[WC] PbGe3 [P-4m2], +1% biaxial strain in the (110) plane, other dimensions held: near-Fermi-level density of states (DOS, window half-width ≈ 0.2 eV) = 0.129 states/eV per atom
[r2SCAN+D3(BJ)] C18H10Cl2O2S2 [No. 2], -1.2% strain applied along the [100] axis (remark: doubtful): conduction-band effective mass = 6.18 m0
[r2SCAN] Ti2LaBaO6 [No. 123], at p = 10 GPa: near-Fermi-level density of states (DOS, window half-width ≈ 0.2 eV) = 0.254 states/eV per atom
[PET-OMat-S+D3(BJ) (machine-learned potential)] C5H8Cl8Nb2O5 [No. 14]: cell volume per atom = 16.2 A^3/atom [lab value: volume = 15.98 Å³/atom (173 K, diffraction)]
[PBEsol] CrTiMo2N4 [No. 74], same cell size and shape as Hf2TiCrN4: near-Fermi-level density of states (DOS, window half-width ≈ 0.4 eV) = 0.637 states/eV per atom, spin polarisation of the electronic states near the Fermi level = 19.69 %, maximum site-projected spin moment = 2.585 μ_B
[PET-OMat-S (machine-learned potential)] WV4 [No. 87]: stiffness matrix element C44 = 19.39 GPa, Poisson's ratio from the Hill-averaged bulk and shear moduli = 0.426, speed of sound (longitudinal, polycrystalline) = 4.968 km s⁻¹, transverse sound velocity vt of the polycrystalline aggregate = 1.787 km s⁻¹, ΘD (elastic) = 250.8 K
[HSE06] YF3 [Pmmn] (remark: doubtful): conduction-band effective mass = 2.53 m0
[HSE06] Ga2AlTi6N3 [No. 15]: theoretical E_gap = 0.00 eV
[WC] In3GaP2Sb2 [Pm] (remark: doubtful: it includes the strain energy of another functional's geometry): formation energy = -0.06 eV atom⁻¹
[LDA] RbKAuP [P21/m] (remark: doubtful: it includes the strain energy of another functional's geometry): formation energy = -0.48 eV atom⁻¹
[HSE06] In6AlSb7 [R3]: theoretical minimum vertical band gap = 0.563 eV, harmonic mean of the directional hole effective masses = 0.079 m0
[HSE06] CaNaSbCl6 [No. 149]: theoretical minimum vertical band gap = 4.243 eV